Calculated properties

According to PET-MAD-S 1.6 (machine-learned potential), aluminum arsenide (P = 3 GPa) has a volume per atom of 22.0 Å³ per atom. Experimentally, AlAs (F-43m) at ambient pressure has a volume of 22.67 Å³/atom (diffraction).

At the MACE-MPA-0+D3(BJ) (machine-learned potential) level, GdYbAl2O6 (space group P-3m1) (at 5 GPa) shows a volume per atom of 11.6 Å³ per atom.

According to GGA-PBEsol, monoclinic PbSnS₂ (space group Cm, monoclinic) (under biaxial strain of -3% in the (010) plane) has a volume per atom of 23.8 Å³ per atom.

At the MACE-MPA-0 (machine-learned potential) level, monoclinic TaIrO₄ (space group P2₁/c, monoclinic) (P = 15 GPa) shows a volume per atom of 10.1 Å³ per atom.

At the CHGNet 0.3.0+D3(BJ) (machine-learned potential) level, GeSiO4 (space group Pc) shows a volume per atom of 14.4 Å³ per atom.

At the GGA-PBE level, monoclinic CdAlGaS₄ (space group P2, monoclinic) (uniaxial strain ε = -1% along [100]) shows a volume per atom of 23.3 Å³ per atom.

At the rigid-ion Morse (force field) level, monoclinic Mg₂ZnO₃ (space group C2/m, monoclinic) shows a volume per atom of 9.4 Å³ per atom.

According to GGA-PBE, zincblende SiGe (under biaxial strain of +1.2% in the (110) plane) has a volume per atom of 22.5 Å³ per atom.

At the MACE-MPA-0 (machine-learned potential) level, tetragonal Pb₂TiNbO₆ (space group P4/mmm, tetragonal) shows a volume per atom of 13.3 Å³ per atom.

At the MACE-MPA-0 (machine-learned potential) level, tetragonal HfTi₃N₄ (space group P4/mmm, tetragonal) (under biaxial strain of +3% in the (100) plane) shows a volume per atom of 10.7 Å³ per atom.

According to PET-MAD-S 1.6 (machine-learned potential), trigonal Ni₃AgIn₆ (space group P3m1, trigonal) has a volume per atom of 18.6 Å³ per atom.

At the SevenNet-l3i5 (machine-learned potential) level, rhombohedral LaTaO₂S₂ (space group R-3m, rhombohedral) shows a volume per atom of 17.9 Å³ per atom.

At the MEAM (force field) level, CrNi3 (space group R-3m) shows a volume per atom of 11.2 Å³ per atom.

At the GGA-PBE level, monoclinic ScCu₄In₃O₈ (space group C2/m, monoclinic) (under biaxial strain of -0.8% in the (001) plane) shows a volume per atom of 13.8 Å³ per atom.

At the GGA-PBEsol level, rocksalt zirconium nitride (space group Fm-3m, cubic) shows a volume per atom of 11.9 Å³ per atom. Experimentally, ZrN (Fm-3m) has a volume of 11.99 Å³/atom (diffraction).

At the GGA-PBE level, cubic LuPtCu₄ (space group F-43m, cubic) shows a volume per atom of 14.5 Å³ per atom.

At the PBE+U level, orthorhombic Sr₄MnWO₈ (space group Cmmm, orthorhombic) shows a volume per atom of 15.1 Å³ per atom.

According to PET-OMat-S (machine-learned potential), rhombohedral CSi₄ (space group R3m, rhombohedral) has a volume per atom of 16.1 Å³ per atom.

According to GFN1-xTB (tight binding), zincblende aluminum phosphide has a volume per atom of 21.5 Å³ per atom.

According to PET-MAD-S 1.6 (machine-learned potential), tetragonal Sn₃Se₂Te (space group I4/mmm, tetragonal) (under biaxial strain of +1% in the (100) plane) has a volume per atom of 29.5 Å³ per atom.

According to r²SCAN, monoclinic LaYTa₂O₈ (space group C2, monoclinic) has a volume per atom of 13.0 Å³ per atom.

According to GGA-PBE, cubic tin (space group Ia-3, cubic) (P = 2.5 GPa) has a volume per atom of 31.3 Å³ per atom. In experiments on Sn (I41/amd) at ambient pressure, the volume is 27.05 Å³/atom (diffraction).

At the r²SCAN level, orthorhombic W₂MoS₉ (space group Cmmm, orthorhombic) (P = 1 GPa) shows a volume per atom of 27.3 Å³ per atom.

According to GGA-PBE, orthorhombic AgAl (space group Cmmm, orthorhombic) has a volume per atom of 17.3 Å³ per atom. In experiments on AgAl (R-3m), the volume is 17.18 Å³/atom (diffraction).